DFT results

At the PET-OMAD-S (machine-learned potential) level, cubic ordered Al₀.₇₅In₀.₂₅P in P-43m, cubic (+1% strain along [001], no Poisson relaxation) shows a strain energy of 0.771 meV/atom and a uniaxial stress (tension positive) of 1.123 GPa.
According to r2SCAN, cubic ordered Sn₀.₂₅Si₀.₇₅C in P-43m, cubic (-3.6% strain along [111], no Poisson relaxation) has a calculated band-gap energy of 1.91 eV.
According to PBEsol, monoclinic InVSe₄ in P2₁/c, monoclinic (alternating spin-up and spin-down (001) planes) has an average DOS within approximately ±0.4 eV of the Fermi level of 0.600 states/eV per atom, a highest spin moment of any atom of 1.062 μB and a total energy referenced to the ferromagnetically initialised calculation of 61.99 meV per V atom.
At the PBE level, monoclinic Al₃B₅As₈ in Pm, monoclinic shows a formation energy from the elements of 0.12 eV atom⁻¹.
At the rigid-ion Morse (force field) level, orthorhombic ordered Ge₀.₂₅Si₀.₇₅O₂ in Pmmm, orthorhombic (+2.4% (001) biaxial strain, out-of-plane dimension fixed) shows a strain energy of 22.60 meV/atom and an average in-plane normal stress (+ tensile, − compressive) of 16.51 GPa.
According to SevenNet-l3i5+D3(BJ) (machine-learned potential), rhombohedral ScCdInO₄ in R3m, rhombohedral (ε_biax = +0.8% in the (0001) plane) has a strain energy of 1.365 meV/atom and an average in-plane normal stress (+ tensile, − compressive) of 1.929 GPa.
According to MS2, tetragonal BaIr₂B₂ in I4/mmm, tetragonal has an average DOS within approximately ±0.2 eV of the Fermi level of 0.245 states/eV per atom.
According to PBEsol, orthorhombic NbCr₂MoN₄ in Pmm2, orthorhombic (remark: doubtful: the average over energy may be far from the value at the Fermi level itself, and can even change the other way) has an average DOS within approximately ±0.2 eV of the Fermi level of 0.488 states/eV per atom.
According to PBE0@PBE, orthorhombic ordered Sn₀.₂₅Ge₀.₂₅Si₀.₅O₂ in Pmmm, orthorhombic has a calculated minimum direct band gap of 4.405 eV.
According to PBEsol, Cs3LuCl3Br3 in R3m (at 1 GPa) has a cell length a of 8.378 Å, a c lattice constant of 19.02 Å, a ρ_calc of 3.963 g/cm3 and a mean nearest-neighbor separation of 2.868 Å.
According to RPBE, tetragonal SrZrO₃ has a calculated minimum direct band gap of 3.589 eV.
At the vdW-DF-cx level, orthorhombic CrFePtPd in Pmm2, orthorhombic ([001], [010] shear strain component = +2.25%) shows a net magnetic moment μ of 0.00 Bohr magnetons per atom.
According to PBEsol, tetragonal ZnTaNbO₆ in P4₂nm, tetragonal has a formation energy from the elements of -2.54 eV atom⁻¹.
According to GFN1-xTB (tight binding), trigonal ordered GaAs₀.₈₇₅P₀.₁₂₅ in P3m1, trigonal has an atomic volume of 23.8 Å³ per atom.
At the PBE level, Cd4SSeTe2 in P3m1 (-1.5% biaxial strain in the (0001) plane) (remark: doubtful: the gap is so narrow that the bands may be crossed or inverted) shows a calculated band-gap energy of 0.07 eV.
According to r2SCAN, hexagonal Ti₅Ge₃ in P6₃/mcm, hexagonal (-1% uniaxial strain parallel to [1-100]) has an average DOS within approximately ±0.4 eV of the Fermi level of 0.645 states/eV per atom.
According to PET-OMat-S (machine-learned potential), zinc-blende HgTe has an atomic volume of 37.1 Å³ per atom. As measured, it has a volume of 33.70 Å³/atom (diffraction).
At the PBE level, tetragonal Li₂TaSbO₆ in P4/m, tetragonal shows a m_e* of 0.35 m₀.
According to PBEsol, cuprite-type Ag₂O ([001], [110] shear strain component = +2.4%) has a mean nearest-neighbor separation of 2.038 Å, a minimum distance from Ag to its nearest neighbors of 2.037 Å and a distance from Ag to its farthest first-shell neighbor of 2.040 Å.
At the PBEsol level, rhombohedral ordered GaP₀.₂₅As₀.₇₅ in R3m, rhombohedral (-4.5% uniaxial strain parallel to [0001]) shows a calculated band-gap energy of 0.26 eV. As measured, GaP0.25As0.75 (alloy, F-43m) has a band gap of 1.72 eV (film, photoluminescence).
At the PBE level, tetragonal ordered Na₀.₅Li₀.₅ScSe₂ in P4/mmm, tetragonal shows an atomic volume of 21.1 Å³ per atom.
At the PBEsol level, tetragonal SrTi₂GeO₆ in P4/mmm, tetragonal shows a Voigt–Reuss–Hill shear modulus of 95.90 GPa, a VRH-averaged elastic modulus E of 246.5 GPa, an elastic stiffness c11 of 335.4 GPa, an elastic stiffness c12 of 123.1 GPa and an elastic stiffness c13 of 114.2 GPa.
At the PBE+D3(BJ) level, hexagonal WS₂ in P6₃/mmc, hexagonal (ε_biax = -1.5% in the (0001) plane) shows a cell length a of 3.107 Å, a c lattice constant of 12.20 Å, a ρ_calc of 8.075 g/cm3, a mean nearest-neighbor separation of 2.398 Å, a minimum distance from S to its nearest neighbors of 2.398 Å and a distance from S to its farthest first-shell neighbor of 2.398 Å. Experiment gives unstrained WS2 (hexagonal, P63/mmc) a = 3.155, c = 12.35 Å. Experiment gives unstrained WS2 (tungstenite, P63/mmc) a density of 7.7325 g/cm³ (X-ray).
According to PBEsol, monoclinic SnSi₂O₆ in C2, monoclinic has an atomic volume of 14.1 Å³ per atom.
According to PBEsol, β-Na₃PS₄ has a Hill-averaged Poisson ratio of 0.416.
According to PBE+U, MgFeZn8O10 in P1 has a formation energy from the elements of -1.87 eV atom⁻¹.
At the PET-OMat-S (machine-learned potential) level, LaSb5O12 in R-3m (+1.5% biaxial strain in the (0001) plane) shows a strain energy of 4.601 meV/atom and an average in-plane normal stress (+ tensile, − compressive) of 3.280 GPa.
At the GFN1-xTB (tight binding) level, W2SSe3 in Pmn21 (-1.5% biaxial strain in the (001) plane) (remark: doubtful) shows a m_e* of 0.51 m₀.
At the MACE-MPA-0 (machine-learned potential) level, monoclinic Au₇Zn in P2/m, monoclinic shows a bulk modulus B of 125 GPa.
According to RPBE, zinc-blende AlP (ε_biax = +2.25% in the (001) plane) has a strain energy of 8.019 meV/atom and an average in-plane normal stress (+ tensile, − compressive) of 2.659 GPa.
At the PBE level, trigonal Mg₂CdPAs in P3m1, trigonal (ε_biax = +1.2% in the (0001) plane) shows a strain energy of 2.185 meV/atom and an average in-plane normal stress (+ tensile, − compressive) of 1.449 GPa.
At the optB86b-vdW level, trigonal Ge₂SbInTe₅ in P3m1, trigonal (same cell size and shape as Ge₂SbGaTe₅) (remark: doubtful: the gap is so narrow that the bands may be crossed or inverted) shows a calculated band-gap energy of 0.07 eV.